Simulation summary

Compound; Symmetry; Functional; Volume per atom [Å³/atom]; observed
Zr2Ni4AlSb; C2/m; SevenNet-l3i5 (machine-learned potential); 15.5; -
Ga3PAs2; C2/m; r2SCAN+D3(BJ); 17.9; -
γ-magnesium orthogermanate; -; SevenNet-l3i5 (machine-learned potential); 10.4; volume = 10.01 Å³/atom (diffraction)
CaTiF6; Fm-3m; HSE; 17.6; CaTiF6 (R-3m): volume = 16.99 Å³/atom (diffraction)
LaScPd2Ga2; P-3m1; r²SCAN; 20.1; -
Pd5Ni2; I4/mmm; MEAM (force field); 13.7; -
monoclinic Y2O3; C2/m; GGA-PBEsol; 13.5; Y2O3 (Ia-3): volume = 14.90 Å³/atom (295 K, diffraction)
SrCuSn2; Cmcm; GGA-PBEsol; 24.7; volume = 25.24 Å³/atom (diffraction)
Li4Si2TeSe4S; Cm; PET-OMat-S+D3(BJ) (machine-learned potential); 22.4; -
Nb2MoSiGe; Pmc2_1; r²SCAN; 15.8; -
Zr2TaSe5Te; Cm; r2SCAN+rVV10; 25.4; -
CdAlBiTe; Cm; TM; 32.8; -
CoCuAl; I4mm; GGA-PBEsol; 11.5; -
Sn3GeP4; C2/m; r2SCAN+D3(BJ); 25.4; -
Y6GaAs2; P-62m; PET-MAD-S 1.6 (machine-learned potential); 25.4; -
Ni3Te2Se4; C2/m; SevenNet-l3i5 (machine-learned potential); 19.5; -